First-principles data

Formula, Symmetry, System, Functional, Remark, Result, experiment
wurtzite MgTe, P63mc, -, DFT (LDA), -, calculated smallest direct gap 2.271 eV, "band gap = 3.49 eV (β, wurtzite, direct)"
rhombohedral YOF, -, +1.2% biaxial strain in the (0001) plane, DFT-PBE, -, m_e* 1.34 m₀, -
cubic intermetallic CoZnAl, F-43m, -, MACE-MPA-0 (machine-learned potential), -, lowest optical-branch frequency at the BZ center (negative for an imaginary mode) 192.7 cm^-1, -
tetragonal La2CdTe4 (lanthanum cadmium telluride), I-42d, -, DFT-PBE, -, calculated band gap 0.5 eV, -
monoclinic Pb3SSe2, C2/m, +1.2% biaxial strain in the (001) plane, SevenNet-0 (machine-learned potential), -, V/N 29 Å³ per atom, -
Co2Ni2GeSi3, Pm, -0.5% biaxial strain in the (001) plane, PET-OMat-S (machine-learned potential), -, strain energy 0.541 meV per atom; mean in-plane stress (negative in compression) -1.416 GPa, -
trigonal ordered In0.5Ga0.5Sb, P3m1, -1% biaxial strain in the (0001) plane, DFT-PBEsol, -, a-axis length 4.410 Å; lattice parameter c 7.389 Å; mass density 5.712 g/cm^3; average nearest-neighbour interatomic distance 2.688 Å; shortest In nearest-neighbour distance 2.763 Å; longest In–X distance (X = first-shell neighbor) 2.819 Å, -
orthorhombic TaNbS5 (tantalum niobium sulfide), Amm2, -, DFT-PBEsol, -, E_f -0.6 eV atom⁻¹, -
chalcopyrite CuGaSe2, I-42d, -1.6% biaxial strain in the (001) plane, DFT-PBEsol, -, lowest optical-branch frequency at the BZ center (negative for an imaginary mode) 63.88 cm^-1, -
alpha-GeS, -, -2.4% biaxial strain in the (100) plane, rev-vdW-DF2, -, directionally averaged hole effective mass (harmonic mean) 0.319 m₀; strain energy 9.096 meV per atom; mean in-plane stress (negative in compression) -2.937 GPa, "unstrained GeS (orthorhombic layered, Pnma): hole mass = 1.59 m_e (along b, 77 K, ARPES)"
PdNiGe, P3m1, +0.8% biaxial strain in the (0001) plane, AM05, -, density of states within about 0.2 eV of the Fermi energy 0.543 states/eV per atom, -
trigonal Zr2InS3 (zirconium indium sulfide), P-3m1, on the lattice of Zr2InSe3, DFT-PBEsol, -, density of states within about 0.2 eV of the Fermi energy 0.553 states/eV per atom, -
NbRu, P4/mmm, +0.5% uniaxial strain along [110], SevenNet-0 (machine-learned potential), -, lowest optical-branch frequency at the BZ center (negative for an imaginary mode) -33.93 cm^-1, -
trigonal InAl2AsSb2, P3m1, on the lattice of GaAl2AsSb2, PET-OMAD-S (machine-learned potential), -, C44 21.33 GPa; VRH Poisson's ratio 0.345; polycrystalline longitudinal sound velocity 4.418 km/s; isotropic aggregate V_S 2.150 km/s; Debye temperature from elastic wave velocities 240.3 K, -
1T-TiSe2, P-3m1, +0.75% biaxial strain in the (0001) plane, DFT (LDA), -, V/N 20 Å³ per atom, unstrained TiSe2 (P-3m1): volume = 21.80 Å³/atom (diffraction)
rhombohedral Sb2Se2Te, R-3m, "+2% biaxial strain in the (0001) plane, other dimensions held", DFT (LDA), without LO-TO splitting, ω_max(Γ) 182 cm^-1, -
orthorhombic MgPtTiO4 (magnesium platinum titanium oxide), Imma, -2% uniaxial strain along [001], DFT-PBEsol, -, V/N 12 Å³ per atom, -
trigonal ordered Ga0.5Al0.5N, P3m1, "+1% biaxial strain in the (0001) plane, other dimensions held", BLYP, -, calculated band gap 2.5 eV, -
monoclinic ordered Sc0.75Ga0.25N, C2/c, -, DFT-HSE06, -, calculated band gap 1.8 eV, -
tetragonal NiBF5, P4/n, -, PBE+U, -, largest on-site spin moment 1.850 Bohr magnetons, -
monoclinic Si11C, Pm, -0.5% biaxial strain in the (001) plane, DFT-r2SCAN, -, a-axis length 6.422 Å; b lattice parameter 3.702 Å; lattice parameter c 9.149 Å; mass density 2.450 g/cm^3; average nearest-neighbour interatomic distance 2.195 Å; shortest Si nearest-neighbour distance 1.940 Å, -
trigonal NiSiN2, P3m1, -, MACE-MPA-0 (machine-learned potential), -, B_0 147 GPa, -
TiMoTe4, P-6m2, +1.2% biaxial strain in the (0001) plane, r2SCAN+SOC, -, density of states within about 0.2 eV of the Fermi energy 0.246 states/eV per atom, -
InAlP2, P-4m2, +0.5% biaxial strain in the (001) plane, PW91, -, V/N 23 Å³ per atom, -
monoclinic YMn2O4 (yttrium manganese oxide), C2/c, "+2% biaxial strain in the (001) plane, other dimensions held", DFT-PBE, not the ground state, calculated band gap 0.6 eV, -
ScAlN2, Imma, -, DFT (LDA), doubtful: it includes the strain energy of another functional's geometry, E − E(P4/mmm ordering) -54.39 meV per atom, -
tetragonal Sr2TiZrO6 (strontium titanium zirconium oxide), P4/mmm, -, DFT-PBEsol, doubtful, m_e* 0.58 m₀, -
CaBe2As2, P-3m1, "+2% uniaxial strain along [0001], other dimensions held", PET-OMAD-S+D3(BJ) (machine-learned potential), -, strain energy 3.018 meV per atom; applied uniaxial stress (σ > 0 for tension) 2.916 GPa, -
Ga2Se2Te, -, sheet, DFT-r2SCAN, -, "average nearest-neighbour interatomic distance 2.624 Å; out-of-plane distance between the outermost atoms 6.266 Å; a-axis length 3.783 Å; ⟨d_NN⟩ (Ga site, 6-fold coordination) 2.694 Å", -
tetragonal NaCuO (sodium copper oxide), I4/mmm, -3% biaxial strain in the (100) plane, SevenNet-l3i5 (machine-learned potential), -, strain energy 6.504 meV per atom; mean in-plane stress (negative in compression) -2.328 GPa, -
trigonal Nb6CN2, P-31c, -, MACE-MPA-0 (machine-learned potential), -, B_0 252 GPa, -
tetragonal Hg7S5Se2, I-4m2, -, DFT-PBEsol, -, calculated band gap 0.0 eV, -